Pd3P in Pnma by MACE-MPA-0 (machine-learned potential) -> mean atomic volume 15.0 A^3/atom [experiment: volume 14.35 Å³/atom (diffraction)]
zinc-blende BP in F-43m by HSE06 -> theoretical band gap 2.04 eV [experiment: band gap 2.1 eV]
Ge in P43212, (001) surface, 7.0 Å film, hydrogen-capped by HSE06@PBE -> CBM depth below vacuum 3.36 eV
cadmium dichloride (CdCl2) in R-3m, 2D slab, number of layers: 5 by PBE+D3(BJ) (remark: doubtful) -> hole conductivity effective mass (directional harmonic mean) 8.619 mₑ